First-principles data

| crystal | space group | system | theory | remark | volume [Å^3/atom] | experimental value |
|---|---|---|---|---|---|---|
| CrGeAl2 | I4/mmm, No. 139 | - | CHGNet 0.3.0 (machine-learned potential) | - | 14 | - |
| In4Te2SeS | R3m, No. 160 | - | r2SCAN+D3(BJ) | - | 32 | - |
| CoCu15 | P-6m2, No. 187 | - | DFT (r2SCAN) | - | 11 | - |
| Ba4Si3O10 | I4/mmm, No. 139 | - | SevenNet-0 (machine-learned potential) | - | 13 | - |
| WAlO4 | Cmmm, No. 65 | +0.75% uniaxial strain along [010] | PET-OMAD-S (machine-learned potential) | - | 10 | unstrained WAlO4 (C2/m): volume 9.78 Å³/atom (diffraction) |
| CaCd3Se2Te2 | P3m1, No. 156 | - | WC | - | 33 | - |
| MnB4 | Immm, No. 71 | - | PET-OMat-S (machine-learned potential) | - | 7 | MnB4 (C2/m): volume 7.33 Å³/atom (diffraction) |
| Ba3ZrSn2O9 | P4/mmm, No. 123 | at 3 GPa | DFT (PBEsol) | - | 14 | - |
| La3NbO7 | Cmcm, No. 63 | - | DFT (PBEsol) | - | 15 | volume 15.01 Å³/atom (diffraction) |
| WRh2Al | P4/mmm | -2% biaxial strain in the (100) plane | DFT (r2SCAN) | - | 14 | - |
| BrI | Cmcm, No. 63 | started as Cmc21 | r2SCAN+D3(BJ) | - | 37 | - |
| Cs2NaNbOF5 | I4mm, No. 107 | +0.5% uniaxial strain along [110] | DFT (r2SCAN) | - | 17 | - |
| Nb3PtO8 | Cm, No. 8 | - | r2SCAN+rVV10 | - | 14 | - |
| MgLi8 | I4/mmm, No. 139 | - | PET-OMAD-S (machine-learned potential) | doubtful: it relaxed to a cell whose proportions differ from the given one's by over 8% | 20 | - |
| Ru2As2TeSe | P-1 | at 4 GPa | DFT (r2SCAN) | - | 18 | - |
| Cr2Ga | I4/mcm, No. 140 | - | WC | - | 13 | - |